Calculated properties

compound	symmetry	case	theory	remark	result	observed
gamma-SnCu$_{3}$	-	-	WC	-	density of states within about 0.2 eV of the Fermi energy 0.206 states/eV per atom; mean magnitude of the group velocity on the Fermi surface 12.69 10⁵ m/s	-
Au	Fm-3m	-	PBEsol	-	density of states within about 0.2 eV of the Fermi energy 0.286 states/eV per atom; mean magnitude of the group velocity on the Fermi surface 13.36 10⁵ m/s; arithmetic mean of the Voigt and Reuss shear moduli 25.46 GPa; Hill-averaged Young's modulus 72.80 GPa; single-crystal elastic constant C11 192.0 GPa; single-crystal elastic constant C12 163.7 GPa	shear modulus 29.27 GPa (single crystal, 0 K, Hill average of measured single-crystal constants), Young's modulus 78 GPa (293 K), C11 186 GPa (single crystal, 298 K, adiabatic), C12 162.98 GPa (single crystal, 296.5 K)
AlRhRuTa	P4mm	same cell size and shape as TaRuCoAl	PBE	-	density of states within about 0.2 eV of the Fermi energy 0.665 states/eV per atom; mean magnitude of the group velocity on the Fermi surface 3.189 10⁵ m/s	-
ordered Hf$_{0.5}$Ti$_{0.5}$S$_{2}$	I-4m2	at 5 gigapascals	PBE	doubtful	density of states within about 0.2 eV of the Fermi energy 0.121 states/eV per atom	-
CuMg$_{2}$O$_{3}$	Immm	-	PBE	-	density of states within about 0.2 eV of the Fermi energy 0.120 states/eV per atom	-
CrMnP$_{8}$	C2	-	AM05	-	density of states within about 0.2 eV of the Fermi energy 0.322 states/eV per atom; spin polarization near E$_{F}$ 45.15 %; maximum local spin moment 0.793 μB	-
ordered In$_{0.5}$Ga$_{0.5}$O	P4mm	-	PBE+D3(BJ)	-	density of states within about 0.2 eV of the Fermi energy 0.426 states/eV per atom; mean magnitude of the group velocity on the Fermi surface 2.882 10⁵ m/s	-
Li2PtOsO6	R-3	-3% biaxial strain in the (0001) plane, other dimensions held	PBE	-	density of states within about 0.2 eV of the Fermi energy 0.405 states/eV per atom; mean in-plane stress σ$_{∥}$ (positive = tensile) -11.26 GPa	-
1T-NiTe2	P-3m1	-3% uniaxial strain along [0001], other dimensions held	PBE+D3(BJ)	-	density of states within about 0.2 eV of the Fermi energy 0.505 states/eV per atom; mean magnitude of the group velocity on the Fermi surface 6.230 10⁵ m/s; energy relative to the unstrained structure 6.454 meV per atom; stress along the uniaxial loading direction (positive for tension) -3.144 GPa	-
AgRu$_{2}$Ta	Fm-3m	-	PBE	-	density of states within about 0.2 eV of the Fermi energy 1.351 states/eV per atom; mean magnitude of the group velocity on the Fermi surface 2.884 10⁵ m/s	-
ordered Ta$_{0.5}$Nb$_{0.5}$C	R-3m	at 5 gigapascals	r2SCAN	-	density of states within about 0.2 eV of the Fermi energy 0.323 states/eV per atom; mean magnitude of the group velocity on the Fermi surface 7.848 10⁵ m/s	-
AlZnMn$_{2}$	P4/mmm	strained +2.25% in shear between [110] and [001]	PBEsol	-	density of states within about 0.2 eV of the Fermi energy 0.691 states/eV per atom; mean magnitude of the group velocity on the Fermi surface 3.742 10⁵ m/s; spin polarization near E$_{F}$ -46.40 %; maximum local spin moment 2.447 μB; energy relative to the unstrained structure 2.571 meV per atom; shear component of the stress tensor 2.876 GPa	-
Al$_{2}$CuPt	P2/m	+1.5% (001) biaxial strain	PBEsol	-	density of states within about 0.2 eV of the Fermi energy 0.328 states/eV per atom; mean magnitude of the group velocity on the Fermi surface 7.348 10⁵ m/s; energy relative to the unstrained structure 5.211 meV per atom; mean in-plane stress σ$_{∥}$ (positive = tensile) 3.988 GPa	-
ordered Hf$_{0.5}$Ti$_{0.5}$N	P4/mmm	strained +3.6% in shear between [100] and [001]	LDA	-	density of states within about 0.2 eV of the Fermi energy 0.381 states/eV per atom; mean magnitude of the group velocity on the Fermi surface 7.744 10⁵ m/s; energy relative to the unstrained structure 5.742 meV per atom; shear component of the stress tensor 5.237 GPa	-
NiPdSi$_{4}$	R-3m	at 2.5 gigapascals	PBE	-	density of states within about 0.2 eV of the Fermi energy 0.341 states/eV per atom	-
Mg4PdZn	C2/m	-1% uniaxial strain along [010]	LDA	-	density of states within about 0.2 eV of the Fermi energy 0.289 states/eV per atom	-
CaRhO2S	P4/mmm	-	AM05	-	density of states within about 0.2 eV of the Fermi energy 1.001 states/eV per atom	-
AgY$_{6}$Ca	P-6m2	-	r2SCAN	-	density of states within about 0.2 eV of the Fermi energy 1.814 states/eV per atom	-
Ni$_{6}$FeMn	P4/mmm	+1.6% (001) biaxial strain	PBE	-	density of states within about 0.2 eV of the Fermi energy 0.720 states/eV per atom; spin polarization near E$_{F}$ -45.18 %; maximum local spin moment 3.373 μB; energy relative to the unstrained structure 4.216 meV per atom; mean in-plane stress σ$_{∥}$ (positive = tensile) 3.568 GPa	-
HfFe$_{2}$PbO$_{6}$	R32	-	revTPSS	-	density of states within about 0.2 eV of the Fermi energy 0.461 states/eV per atom; spin polarization near E$_{F}$ -71.96 %; maximum local spin moment 2.670 μB	-
S₂Te₂VW	-	two-dimensional structure, isotropic in-plane strain of -1.5%	PBE	-	density of states within about 0.2 eV of the Fermi energy 0.590 states/eV per atom; spin polarization near E$_{F}$ -30.11 %; maximum local spin moment 0.359 μB; energy relative to the unstrained structure 6.034 meV per atom; mean in-plane 2D stress (positive = tensile) -1.877 N/m	-
TiHfSe$_{2}$Te$_{2}$	P2/m	-	r2SCAN	doubtful	density of states within about 0.2 eV of the Fermi energy 0.196 states/eV per atom	-
AlCu$_{2}$Sb	Pmn2$_{1}$	-	r²SCAN+rVV10	-	density of states within about 0.2 eV of the Fermi energy 0.297 states/eV per atom	-
PbGe	F-43m	same cell size and shape as SnGe	LDA (VWN)	-	density of states within about 0.2 eV of the Fermi energy 0.133 states/eV per atom	-
Sn$_{2}$Au$_{3}$Co$_{3}$	R-3m	-	LDA (VWN)	-	density of states within about 0.2 eV of the Fermi energy 1.042 states/eV per atom; spin polarization near E$_{F}$ -58.70 %; maximum local spin moment 1.667 μB	-
W2CoGa	Fm-3m	-	PW91	-	density of states within about 0.2 eV of the Fermi energy 0.921 states/eV per atom; mean magnitude of the group velocity on the Fermi surface 3.435 10⁵ m/s; spin polarization near E$_{F}$ -46.62 %; maximum local spin moment 1.132 μB	-
W2AlN	P63/mmc	-3% biaxial strain in the (11-20) plane	PBE	-	density of states within about 0.2 eV of the Fermi energy 0.527 states/eV per atom; energy relative to the unstrained structure 26.84 meV per atom; mean in-plane stress σ$_{∥}$ (positive = tensile) -11.11 GPa	-
CuGeSb$_{2}$Te$_{5}$	P3m1	-1.5% axial strain in the [1-100] direction	vdW-DF-C09	-	density of states within about 0.2 eV of the Fermi energy 0.447 states/eV per atom	-
HgPb$_{2}$Se$_{3}$	Immm	-	PBEsol	doubtful	density of states within about 0.2 eV of the Fermi energy 0.119 states/eV per atom	-
AgLi$_{3}$	Fm-3m	-	PBEsol	-	density of states within about 0.2 eV of the Fermi energy 0.374 states/eV per atom; mean magnitude of the group velocity on the Fermi surface 7.470 10⁵ m/s	-
breithauptite (NiSb)	-	+2% (0001) biaxial strain	PBEsol	-	density of states within about 0.2 eV of the Fermi energy 0.571 states/eV per atom; mean magnitude of the group velocity on the Fermi surface 5.648 10⁵ m/s; energy relative to the unstrained structure 8.376 meV per atom; mean in-plane stress σ$_{∥}$ (positive = tensile) 3.916 GPa	-
TiGeSi	Fdd2	+1.6% biaxial strain in the (001) plane	PBEsol	-	density of states within about 0.2 eV of the Fermi energy 0.376 states/eV per atom; energy relative to the unstrained structure 8.485 meV per atom; mean in-plane stress σ$_{∥}$ (positive = tensile) 6.112 GPa	-